First-principles data

Within LDA, the (11-20) facet of Pd-Ni compound PdNi (space group R-3m, no. 166) (8.0 Å film) is found to have a net magnetization of 0.55 μ_B/atom.

Within PBE, calcium magnesium nickel hydride (Ca2MgNi3H9) (space group P-3m1, no. 164) is found to have an electronic density of states near the Fermi level (within about 0.4 eV) of 0.147 states/eV per atom.

Within PBEsol, the (11-20) facet of tungsten titanium carbide (WTiC2) (space group R-3m, no. 166) (4.6 Å film) is found to have an avg. NN distance rNN of 2.079 Å, an extent of the slab's atomic coordinates along the surface normal of 3.111 Å and a minimum distance between any two atoms of 2.035 Å.

A neutral Mg monovacancy (V_{Mg}) (next to 4 Ga and 4 K) in K-Mg-Ga compound K2Mg3Ga3 (space group R3m, no. 160) (32-atom cell, from the pure elements) was studied in AM05 (remark: doubtful: it includes the strain energy of another functional's geometry), where its formation energy E_f equals -1.01 eV.

A neutral C monovacancy (V_{C}) (site 3 of 3) in zirconium tantalum carbide (ZrTa4C5) (space group R-3m, no. 166) (40-atom cell) was studied in PBEsol, where its electronic density of states near the Fermi level (within about 0.4 eV) equals 0.302 states/eV per atom.

The (100) surface of LaPtNiSi2 (space group I4mm) (6.3 Å film) was studied in PBEsol, where its electronic density of states near the Fermi level (within about 0.2 eV) equals 0.812 states/eV per atom.

Within revPBE+D3(BJ), the (111) facet of pyrite-type MgTe2 (4.1 Å film) (remark: doubtful: it includes the strain energy of another functional's geometry) is found to have a specific surface energy of 1.00 J/m^2.

ordered In0.75Ga0.25P (space group R3m, no. 160) was studied in PBE+D3, where its calculated minimum direct energy gap equals 0.662 eV. In experiments on In0.75Ga0.25P (P63mc), the band gap is 1.6 eV (nanostructure, 10 K, photoluminescence assigned to band-to-band emission).

Within PBE, a Ti atom occupying a Zr lattice site (Ti_{Zr}) in hafnium zirconium carbide (Hf2ZrC3) (space group P-3m1, no. 164) (1 in 4) is found to have a unit-cell edge length a of 3.282 Å, a unit-cell edge length c of 8.040 Å, an average nearest-neighbor distance at the 6-coordinate dopant site of 2.287 Å and a relative variation of the volume per atom of -1.715 %.

Within PET-OMat-S (machine-learned potential), the (100) facet of vanadium tantalum oxide (VTaO4) (space group Cmmm, no. 65) (9.8 Å film) is found to have a specific surface energy of 1.45 J/m^2.

LaYB4C4 (space group P4/m, no. 83) was studied in PET-MAD-S 1.6 (machine-learned potential), where its Voigt–Reuss–Hill shear modulus equals 94.04 GPa, its E_VRH equals 234.1 GPa, its ω_max(Γ) of the simulation cell equals 1183 cm⁻¹, its formation energy referenced to the P4/mbm phases of YB2C2 and LaB2C2 equals 18.13 meV/atom, its Poisson's ratio (Voigt–Reuss–Hill average) equals 0.245 and its longitudinal sound velocity vl (polycrystalline) equals 7.603 km/s.

Within PET-MAD-S 1.6 (machine-learned potential), a Nb atom occupying a Ti lattice site (Nb_{Ti}) (next to 4 C and 2 N) in Ti2CN (space group P4/mmm, no. 123) (1 in 16) is found to have a ΔE_sub of 1.00 eV.

Within r²SCAN+D3(BJ)-ATM+SOC, an As atom occupying a Si lattice site (As_{Si}) (next to 1 Nb, 5 Pt and 2 Si) in niobium platinum silicide (NbPt2Si3) (space group Pmc21, no. 26) (1 in 12) is found to have an electronic density of states near the Fermi level (within about 0.4 eV) of 0.270 states/eV per atom.

Neutral Al on the In site (Al_{In}) in indium gallium aluminum nitride (InGaAl2N4) (space group P-42m, no. 111) (32-atom cell) was studied in PBEsol, where its average nearest-neighbor outward relaxation at the defect site equals -0.193 Å and its maximum host-atom displacement equals 0.193 Å.

Within PBE, ordered PtIn1.5Ga0.5 (space group P-4m2, no. 115) is found to have an electronic density of states near the Fermi level (within about 0.4 eV) of 0.407 states/eV per atom.

Within HSE06@PBE, Sb substituting for Ge in Li4GeO4 (space group Cmcm) (1 in 4) is found to have a calculated widest DOS gap near the Fermi level EF of 2.790 eV, a calculated energy of the lowest unoccupied state relative to the highest occupied state of 1.415 eV, a total spin magnetic moment of the cell of 1 μB and a largest single-site spin moment (m_max) of 0.160 μB.